DFT results

[DFT-r2SCAN] Sn2GeSiSe8 [Pmmm]: volume = 25.4 Å³ per atom
[PBE+D3(BJ)] PtS4Sn [P3m1]: volume = 20.5 Å³ per atom
[DFT-PBE] zincblende MoN: volume = 12.6 Å³ per atom [observed: MoN (P63mc): volume = 10.01 Å³/atom (diffraction)]
[PET-OMat-S (machine-learned potential)] ZrWC2 [P-6m2], +2% biaxial strain in the (0001) plane: volume = 12.3 Å³ per atom
[DFT-r2SCAN] D019 GaTi3: volume = 16.2 Å³ per atom [observed: volume = 16.54 Å³/atom (diffraction)]
[rev-vdW-DF2] Ge4SSe3 [Pm], -0.5% uniaxial strain along [010]: volume = 22.9 Å³ per atom
[DFT-PBE] TiSi3C4 [P3m1]: volume = 11.2 Å³ per atom
[MEAM (force field)] Fe2MnNi3 [C2/m], -3% uniaxial strain along [100]: volume = 11.4 Å³ per atom